Within PET-OMat-S (machine-learned potential), Ga3BP4 [Amm2, no. 38] is found to have a volume of 18.4 Å^3/atom.
Within GFN1-xTB (tight binding), r-BN (at 2 gigapascals) is found to have a volume of 8.4 Å^3/atom. When BN (F-43m) at ambient pressure is measured, the volume is 5.91 Å³/atom (diffraction).
Within HSE12, VFeF6 [R-3, no. 148] (biaxially strained by -1% in the (0001) plane) is found to have a volume of 13.2 Å^3/atom.
SrPdH6 [R-3m] (-1.5% uniaxial strain along [0001]) was studied in DFT (PBEsol), where its volume equals 9.8 Å^3/atom.
Within r2SCAN meta-GGA, CaSnTe2 [P4/mmm, no. 123] (biaxially strained by -4.5% in the (001) plane) is found to have a volume of 30.0 Å^3/atom.
RbGeAs [P3m1] was studied in r2SCAN meta-GGA, where its volume equals 29.1 Å^3/atom.
CaCuF4 [P21/c] was studied in HSE06 hybrid DFT, where its volume equals 14.0 Å^3/atom. As measured, CaCuF4 (I4/mcm) has a volume of 12.43 Å³/atom (diffraction).
Within CAM-B3LYP, ordered RbCd0.5Zn0.5F3 [Fm-3m, no. 225] is found to have a volume of 15.6 Å^3/atom.
Within r²SCAN+D3(BJ), ordered In0.5Al0.5S [Ima2, no. 46] is found to have a volume of 23.4 Å^3/atom.
Within SevenNet-0 (machine-learned potential), Mg2RuIn3 [R-3m, no. 166] (remark: doubtful: it relaxed to a cell whose proportions differ from the given one's by over 8%) is found to have a volume of 21.4 Å^3/atom.
Li3NbS3Te [R3m, no. 160] (biaxially strained by -1% in the (0001) plane) was studied in r2SCAN meta-GGA, where its volume equals 29.3 Å^3/atom.
Within LAK, GaAl4N2As3 [I-4m2, no. 119] is found to have a volume of 17.3 Å^3/atom.
AuGeP2 [I-42d, no. 122] was studied in WC, where its volume equals 20.8 Å^3/atom.
Ag2CuGeTe4 [I-42m, no. 121] was studied in DFT (PBEsol), where its volume equals 28.4 Å^3/atom.
Within r2SCAN meta-GGA, MgGa5 [P-62m] is found to have a volume of 18.2 Å^3/atom.
Ti6PdSn [Pm-3, no. 200] was studied in HSE06 hybrid DFT, where its volume equals 16.8 Å^3/atom.
MoRu2Si [P4/mmm, no. 123] was studied in BEEF-vdW, where its volume equals 13.7 Å^3/atom.
Within DFT (PBEsol), ZrMn2 [I4/mmm, no. 139] is found to have a volume of 13.9 Å^3/atom.
Within PET-MAD-S 1.6 (machine-learned potential), Fr2AsCl5 [I4mm, no. 107] (biaxially strained by +1.5% in the (001) plane) is found to have a volume of 35.3 Å^3/atom.
Within HSE06 hybrid DFT, ZnGa2SiAsP3 [Cm] is found to have a volume of 20.3 Å^3/atom.
Within BLYP, Li2PdAl [F-43m] is found to have a volume of 14.7 Å^3/atom. Measurements on Li2PdAl (F-43m) find a volume of 13.72 Å³/atom (diffraction).
Ba2Sc2O5 [P4/mmm, no. 123] (at 3 gigapascals) was studied in CHGNet 0.3.0 (machine-learned potential), where its volume equals 15.7 Å^3/atom.
Within SevenNet-0 (machine-learned potential), Mg2ScNbO6 [R3] is found to have a volume of 11.4 Å^3/atom.
Within HSE06 hybrid DFT, Cr7Ge [Pm-3, no. 200] is found to have a volume of 11.4 Å^3/atom.